Computed values

Formula & Space group & Case & experiment & Theory & Remark & Result \\
\hline
Ti₂SiGeO₈ & I4̄m2, no. 119 & - & - & r2SCAN+D3(BJ)-ATM & - & mean atomic volume 10 A^3/atom \\
Ga₂AlAsSb₂ & Imm2, no. 44 & - & - & LAK & doubtful: it includes the strain energy of another functional's geometry & E_form -0.3 eV/atom \\
Mg₂Zn₃S₄Se & Imm2, no. 44 & - & - & PBEsol & - & static dielectric constant ε_0 8 \\
GaAsS₃Se & P1, no. 1 & - & - & DD-RSH-CAM & - & calculated band gap E_g 3.0 eV \\
Nb₅Mo & P4/mmm, no. 123 & - & - & PBEsol & - & second-order elastic constant C33 288.7 GPa; second-order elastic constant C44 27.86 GPa; Hill-averaged Poisson ratio 0.396; polycrystalline longitudinal sound velocity 5.294 km s⁻¹; transverse acoustic velocity v_T in polycrystalline form 2.198 km s⁻¹; Θ_D (elastic) 287.5 K \\
Ni₂CuGa & P4/mmm, no. 123 & - & - & HSE12s & - & calculated band gap E_g 0.0 eV \\
CrMo₃Ru₂ & R3̄m, no. 166 & -2.4% biaxial strain in the (11-20) plane & - & MACE-MPA-0 (machine-learned potential) & without LO-TO splitting & highest-frequency Γ mode without LO–TO splitting 266 1/cm \\
ScLaPt₂Al₂ & P3̄m1, no. 164 & at 4 GPa & - & HISS & - & min. optical phonon freq. at Γ (imag. as negative) 75.95 1/cm \\
Ga₂Al₂N₃P & Cmm2, no. 35 & +0.5% biaxial strain in the (001) plane & - & r2SCAN & - & mean atomic volume 13 A^3/atom \\
Sr₆ZrSe₈ & Fm3̄m, no. 225 & - & - & PBEsol & without LO-TO splitting & highest-frequency Γ mode without LO–TO splitting 189 1/cm \\
Pt2AuCu & P4mm & - & - & EAM (force field) & - & second-order elastic constant C44 71.66 GPa; Hill-averaged Poisson ratio 0.376; polycrystalline longitudinal sound velocity 3.809 km s⁻¹; transverse acoustic velocity v_T in polycrystalline form 1.696 km s⁻¹; Θ_D (elastic) 233.3 K \\
ZrMo₂SiC₄ & P3m1, no. 156 & -1% biaxial strain in the (10-10) plane & - & HSE06 & - & density of electronic states g(E) within roughly 0.2 eV on either side of the Fermi level 0.244 states/eV per atom; strain energy per atom 2.082 meV/atom; average in-plane stress (σ_xx + σ_yy)/2 (tensile > 0) -2.645 GPa \\
Li₃NbO₄ (trilithium niobate) & I4/mmm, no. 139 & -1.5% biaxial strain in the (110) plane & - & PBEsol & - & strain energy per atom 2.971 meV/atom; average in-plane stress (σ_xx + σ_yy)/2 (tensile > 0) -3.663 GPa \\
BeCd2Hg2Se5 & I-4m2 & - & - & PBEsol & - & isotropic shear modulus μ (Hill approximation) 17.76 GPa; polycrystalline Young's modulus (Hill) 48.17 GPa; second-order elastic constant C11 80.28 GPa; second-order elastic constant C12 33.96 GPa; second-order elastic constant C13 49.80 GPa; second-order elastic constant C33 76.37 GPa \\
LiBiOSe & P4/nmm, no. 129 & -2.25% biaxial strain in the (001) plane & - & AM05+SOC & - & mean atomic volume 17 A^3/atom \\
NaAsSe₂ & R3̄m, no. 166 & - & NaAsSe2 (Pc): band gap 1.75 eV (powder, optical absorption edge) & HSE06 & - & calculated band gap E_g 1.3 eV \\
Al₄P₃Bi & R3m, no. 160 & - & - & r2SCAN & - & density of electronic states g(E) within roughly 0.2 eV on either side of the Fermi level 0.084 states/eV per atom \\
Hf₈Co₂MgAg & I4/mmm, no. 139 & - & - & optPBE-vdW & - & net magnetic moment μ 0.1 μB/atom \\
K₂ThPbSeS₃ & Pm, no. 6 & - & - & r2SCAN & - & mean bond length between the Pb site and its 6 nearest neighbours 3.010 Å \\
Hf2WAg & P4/mmm & - & - & LDA & - & density of electronic states g(E) within roughly 0.2 eV on either side of the Fermi level 0.756 states/eV per atom; average band velocity magnitude at E_F 4.415 10⁵ m/s \\
MnPd5P & P4/mmm & - & - & HSE12 & - & density of electronic states g(E) within roughly 0.2 eV on either side of the Fermi level 0.192 states/eV per atom; spin polarisation near the Fermi level 31.51 %; largest local magnetic moment (spin contribution) 4.581 μB \\
BaMgAu₂Al₂ & P3̄m1, no. 164 & - & - & LDA & doubtful: it includes the strain energy of another functional's geometry & E_form -0.6 eV/atom \\
CaNbVO₆ & Cm, no. 8 & - & - & PET-OMat-S+D3(BJ) (machine-learned potential) & - & bulk modulus K 95 GPa \\
K₃RbGe₂As₄ & Cm, no. 8 & +2% uniaxial strain along [100], other dimensions held & - & r2SCAN & - & min. optical phonon freq. at Γ (imag. as negative) 59.36 1/cm \\